First-principles data

Compound & Symmetry & System & experiment & Theory & Remark & Result \\
\hline
SnCdSiGeO$_7$ & P1 & +1.2% [010] uniaxial strain & - & GGA-PBEsol & - & electron effective mass 0.30 mₑ \\
ordered Sn$_{0.5}$Si$_{0.5}$O$_2$ & C2 & - & - & optB88-vdW & - & V/N 16.6 Å3/atom \\
ordered Sc$_{0.5}$Al$_{0.5}$N & P4/mmm & +2% [100] uniaxial strain & - & GGA-PBEsol & doubtful & lowest zone-centre optic mode frequency (negative when imaginary) 166.0 cm^-1 \\
Ag & Fm-3m & - & C44 = 46.1 GPa (fcc, 298 K), Poisson's ratio = 0.38 (fcc), longitudinal speed of sound = 3.7 km/s, transverse speed of sound = 1690 m/s (fcc), Debye temperature = 220 K (approximate, rounded value) & DFT-LDA & - & elastic stiffness c44 57.15 GPa; Poisson's ratio (Hill) 0.376; isotropic aggregate V$_P$ 4.106 km s⁻¹; shear sound speed (polycrystalline) 1.829 km s⁻¹; Θ$_D$ (elastic) 243.8 K \\
Ca$_3$AsSb & Pmm2 & -1% (001) biaxial strain & - & GGA-PBE & - & electron effective mass 0.78 mₑ \\
ordered Hf$_{0.25}$Ti$_{0.75}$O$_2$ & C222 & - & - & GFN1-xTB (tight binding) & - & V/N 10.7 Å3/atom \\
Ru4SiPb & P-6m2 & - & - & SevenNet-l3i5 (machine-learned potential) & - & elastic stiffness c11 186.8 GPa; elastic stiffness c12 304.6 GPa; elastic stiffness c13 178.9 GPa; elastic stiffness c33 406.7 GPa; elastic stiffness c44 -30.12 GPa \\
rock-salt GeSe & Fm-3m & - & GeSe (Pnma): volume = 22.91 Å³/atom (diffraction) & rSCAN & - & V/N 22.1 Å3/atom \\
MoWS$_2$Te$_2$ & - & nanosheet, both in-plane lattice constants changed by +2% & - & GGA-PBEsol & - & conduction band minimum below the vacuum level 3.99 eV \\
SnSi$_5$Ge$_6$ & P3m1 & +3% (0001) biaxial strain & - & GGA-PBEsol & - & elastic strain energy 20.48 meV per atom; half-trace of the in-plane stress tensor (compression negative) 4.708 GPa \\
TaBiBa$_2$O$_6$ & R$\bar{3}$ & (0001) biaxial strain, ε$_∥$ = +2%, ε$_⊥$ = 0 & - & GGA-PBE & - & electron effective mass 0.51 mₑ \\
VTaTi$_2$Si$_4$ & Pmm2 & +1% (001) biaxial strain & - & GGA-PBE & - & lattice parameter a 2.955 Å; b 8.304 Å; c-axis lattice parameter 4.871 Å; theoretical density 6.112 g/cc; nearest-neighbor distance averaged over all atoms 2.635 Å; minimum first-shell coordination distance d$_{min}$ of Ti 2.640 Å \\